Simulation summary

formula; space group; system; functional; remark; result; experiment
ZrO2: monoclinic ZrO2 with 1 H added, in charge state +1, structure 64a1bb; -; -; our DFT code (PBEsol); -; energy from the start -0.54 eV; -
LaPt₃B; P4mm; -; r2SCAN+rVV10; -; formation energy -1.0 eV per atom; -
DyCo₂B₂; I4/mmm; -; DFT-r2SCAN; -; "density 8.61 g/cm³; energy above competing phases -45 meV/atom; states at Fermi level 0.28 per eV per atom"; -
Hf2Te; C2/m; (001) surface; r2SCAN+rVV10; -; work function 3.5 eV; -
CuScO2, doped with 10^20.7 cm⁻³ Sr, grown at 1100 °C with anion share 1 and copper share 0.5 and 10^−2 bar of hydrogen, annealed at 400 °C; -; -; our DFT code (r2SCAN); hydrogen from H2 or its compound with the anion, whichever gives it the lower chemical potential; acceptor level 0.256 eV; -
ZnB2O4; R-3; -; DFT-r2SCAN; -; formation energy -2.3 eV per atom; -
Cs2PdI2Cl4; I4/mmm; (101) surface; r2SCAN+rVV10; -; surface energy 0.2 J/m²; -
LaNiSb₂; P4/nmm; -; DFT-r2SCAN; -; theoretical band gap 0.0 eV; -
CdAl₂S₄; P2₁; -; DFT-r2SCAN; -; volume 23 Å³ per atom; CdAl2S4 (I-4): volume = 22.82 Å³/atom (diffraction)
SrTiO₃; R3c; -; DFT-r2SCAN; -; net magnetic moment 0.0 μB per atom; -
tetragonal Rb₂TeBr₆; -; H at an interstitial site (Hᵢ); the study of a defect (r2SCAN+rVV10, against HSE06's band edges); -; defect's formation energy in mid-gap, under the growth that favours it 1.61 eV; -
MoIrPd; P2/m; -; DFT-r2SCAN; -; formation energy -0.2 eV per atom; -
KAlPH; P3m1; (0001) slab; r2SCAN+rVV10; -; surface energy 0.6 J/m²; -
HoPdCu₄; Cmmm; -; DFT-r2SCAN; -; "energy above competing phases 32 meV/atom; states at Fermi level 0.43 per eV per atom"; -
GaAs with 50% GaP, doped with 10^17.25 cm⁻³ Be, grown at 600 °C with anion share 0.4 and 10^−1 bar of hydrogen, annealed at 475 °C; -; -; VASP (PBEsol with hybrid band edges); in holes, at the solubility limit; log10 of the doping limit per cm³ 18.94; -
BeSbF₅; P4/n; -; r2SCAN+rVV10; -; "density 3.65 g/cm³; energy above competing phases 67 meV/atom; cohesive energy 4.47 eV/atom"; -
Nd2O2Te; I4/mmm; -; r2SCAN+rVV10; -; volume 21 Å³ per atom; volume = 20.75 Å³/atom (diffraction)
SiC: 4H-SiC with 1 C, 1 O and 1 P added, in charge state −1, structure 8abfba; -; -; our DFT code (PBEsol); -; energy from the start -6.79 eV; -
LaH₃; Fm3̄m; (111) slab; DFT-PBE; -; ionization potential 3.3 eV; -
Ni3Tl2S2; R-3m; (0001) surface, no spin; DFT-PBE; -; work function 4.3 eV; -
CaRuP; P4/nmm; -; DFT-r2SCAN; -; "density 5.16 g/cm³; energy above competing phases 65 meV/atom; cohesive energy 4.84 eV/atom; states at Fermi level 0.69 per eV per atom"; -
Zn₃S₂Cl₂; Cm; -; DFT-r2SCAN; -; net magnetic moment 0.0 μB per atom; -
Tb₅Ni₂In; I4/mcm; species: O2; DFT-r2SCAN; -; "energy given off on taking up O2 12.74 eV per molecule; mass that the first step takes up as O2 0.6 %"; -
LaBS₃; Pna2₁; -; an optimally tuned hybrid (PBE-based, with a spin-orbit correction); -; theoretical excess of the least direct gap over the band gap, by the optimally tuned hybrid 0.04 eV; -
YTeSe₄; Cmc2₁; -; optB86b-vdW; -; "density 5.03 g/cm³; energy above competing phases 161 meV/atom; states at Fermi level 0.43 per eV per atom"; -
LaNiSi₂; Cmcm; (001) slab, treated as non-magnetic; DFT-r2SCAN; -; work function 3.7 eV; -
SrMgPt; Pnma; -; DFT-r2SCAN; -; volume 24 Å³ per atom; -
PbIF; P4/nmm; -; HSE06+D3; -; theoretical band gap 2.5 eV; -
RhAuZn₂; P4/mmm; (100) slab; RPBE; -; "adsorption energy of C by RPBE 2.10 eV; adsorption energy of CH3 by RPBE 0.92 eV; adsorption energy of C less that of CH3 by RPBE 1.18 eV"; -
HfO2: monoclinic HfO2 with 2 C and 2 F added, and 2 O removed, structure 67fd87; -; -; our DFT code (PBEsol); -; energy from the start -1.07 eV; -
β-NaFeO2-type MgSiN₂; -; -; DFT-r2SCAN; -; "density 3.15 g/cm³; energy above competing phases -212 meV/atom"; density = 3140 kg/m³ (ceramic, 300 K)
pucherite (BiVO₄); -; (001) slab; band alignment in G0W0 (on r2SCAN's bands); -; "ionisation energy by G0W0 8.35 eV; electron affinity by G0W0 at the most stable face 4.42 eV"; -